BaSc2TiO6 [R32] by LDA (remark: doubtful: it includes the strain energy of another functional's geometry) -> energy of formation -3.35 eV per atom
B6N5P [Cm] by PBE+D3 -> energy of formation -0.88 eV per atom
ordered PbZr0.5Ti0.5O3 [P4/mmm], started as Cmmm by AM05 (remark: doubtful: it includes the strain energy of another functional's geometry) -> energy of formation -2.51 eV per atom
Ge2LuMgSc [Cmmm] by r2SCAN (remark: doubtful: it includes the strain energy of another functional's geometry) -> energy of formation -0.78 eV per atom
C3Si2 [R-3m] by PET-OMat-S (machine-learned potential) (remark: doubtful: it includes the strain energy of another functional's geometry) -> energy of formation 0.47 eV per atom
B32 GaLi by r2SCAN -> energy of formation -0.38 eV per atom [expt.: formation enthalpy = -69 kJ/mol (by direct reaction calorimetry)]
ordered Sn0.5Ge1.5SiN4 [Pm] by PBE+D3(BJ) -> energy of formation -0.29 eV per atom
ordered PbZnS1.75Se0.25 [Cm] by PET-OMat-S (machine-learned potential) -> energy of formation -0.60 eV per atom